Computed values

When Heusler Ni₂ZnGe is calculated with PBE, the cell volume per atom is 12.3 Å³ per atom.
We ran CHGNet 0.3.0 (machine-learned potential) on chalcopyrite magnesium silicon nitride in I-42d, #122 (-2.4% (001) biaxial strain) and found that its cell volume per atom is 10.6 Å³ per atom.
We ran PBE+U on CaVGeO₅ in C2/c, #15 and found that its cell volume per atom is 12.3 Å³ per atom.
We ran r²SCAN on B1 strontium monoselenide and found that its cell volume per atom is 30.9 Å³ per atom. As measured, it has a volume of 30.23 Å³/atom (diffraction).
When lanthanum scandium aluminum oxide (La₂ScAlO₆) in P4/mbm, #127 is calculated with SevenNet-l3i5 (machine-learned potential), the cell volume per atom is 12.3 Å³ per atom.
When H₂SeO₃ in P1, #1 is calculated with r2SCAN+D3(BJ), the cell volume per atom is 10.6 Å³ per atom.
When NbSi₄C₃Ge₂ in P3m1, #156 is calculated with PBE, the cell volume per atom is 14.1 Å³ per atom.
When ordered LiTa₀.₅Nb₀.₅O₃ in R3, #146 (at p = 6 GPa) is calculated with PBE, the cell volume per atom is 10.4 Å³ per atom.